| formula | symmetry | case | expt. | theory | remark | result |
|---|---|---|---|---|---|---|
| titanium sulfide TiS2 | #164 | +2.4% biaxial (0001) strain at constant perpendicular cell length | - | GFN1-xTB (tight binding) | doubtful: it relaxed to a cell whose proportions differ from the given one's by over 8%; without LO-TO splitting | maximum zone-center phonon frequency (no LO-TO splitting) 300 cm^-1 |
| titanium silicide TiSi | #65 | - | - | PBE | without LO-TO splitting | maximum zone-center phonon frequency (no LO-TO splitting) 351 cm^-1 |
| europium cadmium arsenide EuCd2As2 | #164 | - | - | PBEsol | doubtful | mean density of states in a window of roughly ±0.2 eV centred on E_F 0.279 states/eV per atom; degree of spin polarisation around E_F 85.66 % |
| ordered GaP0.5As0.5 | #31 | +2% biaxial (001) strain at constant perpendicular cell length | - | PET-OMat-S (machine-learned potential) | - | strain energy 8.057 meV/atom; ⟨σ_∥⟩ (tension positive) 2.777 GPa |
| AlH3 | R-3c | +2% uniaxial strain along [0001], other dimensions held | unstrained AlH3 (R-3c): optical gap = 3.72 eV (powder, UV-vis diffuse reflectance absorption edge) | GW (G0W0 from PBE) | - | calculated lowest direct bandgap 4.130 eV |
| LaLuF6 | P2/m | - | - | PET-MAD-S 1.6 (machine-learned potential) | - | formation energy from the elements -4.36 eV/atom |
| ordered InSe0.25S0.75 | #6 | shear strain of +2.4% between the [001] and [010] directions | - | MS2 | doubtful: the k-points may have missed a band edge, or a crossing of bands | CBM effective mass 0.35 m₀ |
| Cs6OI4 | #167 | - | - | MACE-MPA-0 (machine-learned potential) | - | K_0 9 GPa |
| WMoS3Se | P3m1 | -1.5% biaxial strain in the (0001) plane, other dimensions held | - | SevenNet-l3i5+D3(BJ) (machine-learned potential) | - | strain energy 6.749 meV/atom; ⟨σ_∥⟩ (tension positive) -4.156 GPa |
| ZrWO5 | I4mm | at 5 GPa | - | PBEsol | - | calculated lowest direct bandgap 1.472 eV |
| ordered Ga0.75Al0.25N | #8 | -3% biaxial (010) strain at constant perpendicular cell length | Ga0.75Al0.25N (alloy, P63mc): band gap = 3.95 eV (film, 106 nm, 300 K, spectroscopic ellipsometry) | PBE | - | calculated lowest direct bandgap 2.664 eV |
| GeSSe | #164 | - | - | r2SCAN+rVV10 | - | formation energy from the elements -0.24 eV/atom |
| Ga2AlPAs2 | P3m1 | -0.5% biaxial strain in the (0001) plane | - | PBE | - | calculated energy gap 0.83 eV |
| Mg5Zn3O8 | R3m | -2.25% biaxial strain in the (0001) plane | - | PBEsol | - | atomic volume 9.2 A^3/atom |
| Bi2Se3 | Pnma | - | volume = 28.11 Å³/atom (diffraction) | LDA | - | atomic volume 26.4 A^3/atom |
| PbSiGe2 | #160 | - | - | MS2 | - | mean density of states in a window of roughly ±0.2 eV centred on E_F 0.118 states/eV per atom |